| compound | symmetry | theory | volume [Å³ per atom] | expt. |
|---|---|---|---|---|
| ammonium chloride phase III | - | B3LYP | 10.1 | - |
| Ba3MgTa2O9 | P-3m1 | vdW-DF2 | 14.7 | volume 13.65 Å³/atom (diffraction) |
| Heusler Ni$_2$ZrAl | - | BEEF-vdW | 14.5 | - |
| samarium chromite | Pnma, no. 62 | optB88-vdW | 11.4 | SmCrO3 (Pm-3m): volume 11.50 Å³/atom (diffraction) |
| lanthanum germanide (La$_5$Ge$_3$) | P6$_3$/mcm, no. 193 | HSE06+D3 | 28.8 | - |
| alpha-divanadium carbide | - | AM05 | 10.6 | volume 10.99 Å³/atom (diffraction) |
| ruthenium titanium silicide (Ru$_2$TiSi) | Fm$\bar{3}$m, no. 225 | vdW-DF2 | 14.3 | - |
| Cs3Nb2AsSe11 | Cc | AM05 | 33.0 | volume 31.08 Å³/atom (diffraction) |
| Lu2O3 | Ia-3 | r2SCAN, at 300 K with vibrations | 14.0 | volume 14.04 Å³/atom (diffraction) |
| CuHg(SeO$_3$)$_2$ | P2$_1$/c, no. 14 | HSEsol | 14.4 | volume 14.51 Å³/atom (293 K, diffraction) |
| green phase BaTm$_2$CuO$_5$ | - | r2SCAN+rVV10 | 13.0 | volume 13.28 Å³/atom (diffraction) |
| mixed-valence perovskite CsAuBr3 | - | revTPSS | 35.0 | - |
| cubic hafnium(IV) nitride | I$\bar{4}$3d, no. 220 | HSE06 | 10.7 | volume 10.75 Å³/atom (diffraction) |
| Ru2VSi | Fm-3m | BEEF-vdW | 13.1 | - |
| Heusler Pd2HfAl | Fm-3m | LAK | 16.9 | - |
| Rb$_3$Ta$_2$AsS$_{11}$ | Cc, no. 9 | rVV10 | 26.2 | volume 25.67 Å³/atom (100 K, diffraction) |
| mercuric chloride | Pnma, no. 62 | r2SCAN | 28.2 | volume 27.37 Å³/atom (diffraction) |
| ferroelectric lithium niobate | R3c, no. 161 | PBEsol | 10.5 | volume 10.55 Å³/atom (diffraction) |
| bismuth oxyselenide | I4/mmm, no. 139 | AM05 | 18.3 | volume 18.49 Å³/atom (diffraction) |
| strontium niobium oxide (Sr$_5$Nb$_4$O$_{15}$) | P$\bar{3}$c1, no. 165 | PBE+D3 | 13.3 | volume 13.30 Å³/atom (293 K, diffraction) |
| claudetite (arsenic trioxide) | P2$_1$/c, no. 14 | PBE+D3 | 15.8 | volume 16.25 Å³/atom (100 K, diffraction) |
| α-scandium | - | LAK | 25.7 | volume 25.00 Å³/atom (diffraction) |
| Pd2TiIn | Fm-3m | PET-OMat (a learned potential that was trained on PBE), at its own relaxed structure and not DFT's | 16.8 | - |
| orthorhombic bismuth tantalate | - | HSE06+D3 | 13.4 | volume 13.72 Å³/atom (diffraction) |